DFT (LDA) gives CuAu-ordered AlGaAs₂ (P4̄m2) a volume of 22 Å³/atom.
PET-OMAD-S (machine-learned potential) predicts that SnSi4Ge5 (Imm2) has a lowest optical phonon at the zone centre (negative if imaginary) of 50.41 cm⁻¹.
LAK predicts that BiSbAs₂O₁₀ (P1̄) (remark: doubtful: it includes the strain energy of another functional's geometry) has a formation energy of -1.3 eV/atom.
DFT (PBEsol) gives Al₄P₃As (I4̄2m) ((001) plane strained biaxially by +1%) a lattice constant a of 5.578 Å, a lattice constant c of 10.93 Å, a density of 2.695 g/cm³, a mean distance to the nearest neighbour of 2.387 Å, a shortest distance from P to its first shell of neighbours of 2.375 Å and a longest distance from P to its first shell of neighbours of 2.385 Å.
DFT (PBE) predicts that Pb2ZrTiO6 (P4/mmm) (started as P4/mmm) has a bulk modulus of 164 GPa. In experiments on PbZr0.5Ti0.5O3 (alloy), the bulk modulus is 76 GPa (ceramic, sample possibly porous).
DFT (PBEsol) predicts that Sc2GaAlN4 (Pmm2) has a hole mass (harmonic mean over directions) of 0.466 m_e.
DFT (LDA) predicts that Ga3AlO6 (Cm) (-1.5% biaxial strain in the (001) plane) has an energy relative to the unstrained cell of 4.418 meV/atom and a mean in-plane stress, positive in tension of -4.682 GPa.
SevenNet-0 (machine-learned potential) predicts that EuCaBi (I4/mmm) (remark: without LO-TO splitting) has a highest zone-center phonon of 139 cm-1.
WC+SOC predicts that YTiSi (P4/nmm) has a computed band gap of 0.0 eV.
GFN1-xTB (tight binding) gives 3R-WS₂ ((101̄0) plane strained biaxially by -2%) an energy relative to the unstrained cell of 6.857 meV/atom and a mean in-plane stress, positive in tension of -3.436 GPa.
DFT (PBEsol) gives Hf4SiC (Imma) a volume of 19 Å³/atom.
DFT (PBEsol) gives TaNb₅C₃N₃ (Cm) a density of states within about 0.4 eV of the Fermi level of 0.386 states/eV per atom.
rev-vdW-DF2 predicts that SnGeO₂ (P2₁/m) has a density of 5.057 g/cm³, a mean distance to the nearest neighbour of 2.008 Å, a lattice constant a of 4.242 Å, a lattice constant b of 3.201 Å, a lattice constant c of 10.81 Å and a β of the conventional cell of 92.60 °.
r2SCAN+D3(BJ)-ATM gives InGa₃TeSe₃ (P3m1) ([11̄00], [112̄0] shear strain component = +3.6%) a computed band gap of 0.8 eV.
PBE+D3(BJ) gives PNbS4 (Cm) a computed band gap of 0.5 eV.
DFT (PBEsol) predicts that stishovite (SiO₂) (remark: doubtful: it includes the strain energy of another functional's geometry) has a formation energy of -2.8 eV/atom. Experiment gives it a formation enthalpy of -874.4 kJ/mol (stishovite, 298 K).
PBEsol+D3(BJ) gives Si₂N₂O (Cmc2₁) ((001) plane strained biaxially by -0.8%) an energy relative to the unstrained cell of 1.295 meV/atom and a mean in-plane stress, positive in tension of -2.194 GPa.
DFT (PBEsol) predicts that VMoN₂ (P3̄m1) has a lowest optical phonon at the zone centre (negative if imaginary) of 233.2 cm⁻¹.
PET-OMAD-S (machine-learned potential) gives Ta3VW2N6 (Pmm2) (+3% biaxial strain in the (001) plane) an energy relative to the unstrained cell of 39.16 meV/atom and a mean in-plane stress, positive in tension of 20.13 GPa.
DFT (PBEsol) gives a free-standing 2D crystal of TeMoO₆ (biaxial strain ε∥ = +1.5%) an energy relative to the unstrained cell of 3.313 meV/atom and a mean in-plane stress, positive in tension of 2.159 N/m.
PBE+U predicts that Ba₂CrSn₂O₈ (P4bm) has a lattice constant a of 9.059 Å and a lattice constant c of 5.850 Å.
DFT (PBEsol) predicts that Hf3GeO8 (Cm) has a computed band gap of 3.6 eV.
DFT (PBEsol) predicts that HfZrO₄ (P4̄m2) ((001) plane strained biaxially by -1.2%) has a lowest optical phonon at the zone centre (negative if imaginary) of 117.4 cm⁻¹ and a mean electronic relative permittivity of 5.357.
DFT (PBEsol) gives PbCdTe2 (R-3m) a lattice constant a of 4.406 Å, a lattice constant c of 21.47 Å, a density of 7.930 g/cm³ and a mean distance to the nearest neighbour of 3.067 Å.
DFT (PBEsol) predicts that La₂Pt₃Pd₃ (P4̄m2) ((100) plane strained biaxially by -2%) has a volume of 18 Å³/atom.
DFT (PBEsol) predicts that BC8 Si has a transverse speed of sound in a polycrystal of 4.839 km/s and an elastic Debye temperature of 608.5 K. Experiment gives it a Debye temperature of 517 K (polycrystal, calorimetric, low-temperature heat capacity). Experiment gives Si (Fd-3m) a transverse speed of sound of 5.84 km/s.
DFT (PBE) gives Ni₂NBr (P3m1) a volume of 15 Å³/atom.
DFT (LDA) gives MgZn₂S₃ (Cc) ([001], [010] shear strain component = +5.4%) a mean distance to the nearest neighbour of 2.313 Å, a shortest distance from Zn to its first shell of neighbours of 2.290 Å and a longest distance from Zn to its first shell of neighbours of 2.320 Å.
GW (G0W0 from PBE) predicts that wurtzite BeO (P6₃mc) has a computed smallest direct gap of 10.19 eV. In the lab, it shows a band gap of 10.6 eV.
MACE-MPA-0 (machine-learned potential) predicts that In₂GaAlO₆ (Cm) has a volume of 12 Å³/atom.
SevenNet-0 (machine-learned potential) gives Si₅GeP₈ (Pm) a formation energy of 0.0 eV/atom.
RPBE gives a free-standing 2D crystal of PtSe₂ a computed smallest direct gap of 1.542 eV.